CsPF4 (space group C2) | DFT-LDA | volume: 18 Å³ per atom
YZnAl4 (space group F-43m) | mBEEF | volume: 19 Å³ per atom
AgF2 (space group Cmce), +1.5% biaxial strain in the (010) plane | r2SCAN+D3(BJ) | volume: 14 Å³ per atom [experiment: unstrained AgF2 (Pbca): volume = 13.80 Å³/atom (diffraction)]
Ti4N2O5 (space group I4cm) | r2SCAN meta-GGA | volume: 10 Å³ per atom
dilithium oxide (space group P4_2/mnm) | r2SCAN meta-GGA | volume: 9 Å³ per atom [experiment: Li2O (Fm-3m): volume = 8.22 Å³/atom (diffraction)]
Ba4Ga3Si (space group Pmm2) | MACE-MPA-0 (machine-learned potential) | volume: 35 Å³ per atom
Au2ZnIn3 (space group Pn-3m) | rSCAN | volume: 22 Å³ per atom
IrSn8 (space group P-62m) | PET-OMat-S (machine-learned potential) | volume: 27 Å³ per atom
In3Ga5Se5S3 (space group P3m1), under 2 GPa | r2SCAN+D3(BJ) | volume: 24 Å³ per atom
tritin tetranitride (space group Pnma) | r2SCAN meta-GGA | volume: 13 Å³ per atom
BiVCl6 (space group R-3) | BEEF-vdW | volume: 27 Å³ per atom
ZnTl3AsSe4 (space group P1) | DFT (PBEsol) | volume: 28 Å³ per atom
HfO2 (space group P42/nmc), -0.8% uniaxial strain along [110] | r2SCAN meta-GGA | volume: 11 Å³ per atom [experiment: unstrained HfO2 (P21/c): volume = 11.53 Å³/atom (diffraction)]
NbAgCu4 (space group F-43m) | HSE06 hybrid DFT | volume: 14 Å³ per atom
FePd2Ni (space group I4/mmm) | r2SCAN meta-GGA | volume: 13 Å³ per atom
ZrNbMn4 (space group F-43m), noncollinear tetrahedral spin configuration | DFT (PBEsol) | volume: 13 Å³ per atom
CsTlTaCl6 (space group P3m1), -1.5% isotropic strain within the (0001) plane | DFT (PBEsol) | volume: 28 Å³ per atom
LaAgAuGa2 (space group P4/nmm) | HSE06 hybrid DFT | volume: 21 Å³ per atom
Cd2Zn4S5Te (space group P3), -3% isotropic strain within the (0001) plane | r2SCAN meta-GGA | volume: 22 Å³ per atom
LaCo2Ge2 (space group I4/mmm) | HSE06 hybrid DFT | volume: 17 Å³ per atom
Ta2Ni5Pd5 (space group Pmmm) | PET-OMat-S (machine-learned potential) | volume: 14 Å³ per atom
Zr5BSn3 (space group P6_3/mcm), uniaxial [1-100] strain of +0.5% | r2SCAN meta-GGA | volume: 21 Å³ per atom
RhPdIn2 (space group Fm-3m) | r2SCAN-L | volume: 17 Å³ per atom
EuPt5 (space group P6/mmm) | DFT (PBEsol) | volume: 18 Å³ per atom
C2As2F12N2Te4 (space group P2_1/c) | rVV10 | volume: 18 Å³ per atom
MnNi6Zn (space group P-6m2) | MACE-MPA-0 (machine-learned potential) | volume: 11 Å³ per atom
FeGa2Al6 (space group P-62m), 120° spiral spin structure | DFT (PBEsol) | volume: 15 Å³ per atom
manganese aluminum (space group P4/mmm), uniaxial [001] strain of -2.25% | DFT-LDA | volume: 12 Å³ per atom
ZrV5Cr2 (space group I4/mmm) | SevenNet-l3i5 (machine-learned potential) | volume: 14 Å³ per atom
UReB3 (space group P6_3/mmc), uniaxial [11-20] strain of +1.6% | optB86b-vdW | volume: 11 Å³ per atom [experiment: unstrained UReB3 (P63/mmc): volume = 11.40 Å³/atom (diffraction)]
Ru2PO5 (space group I41/amd) | r2SCAN meta-GGA | volume: 11 Å³ per atom
BeSiP2 (space group Amm2) | DFT (PBEsol) | volume: 16 Å³ per atom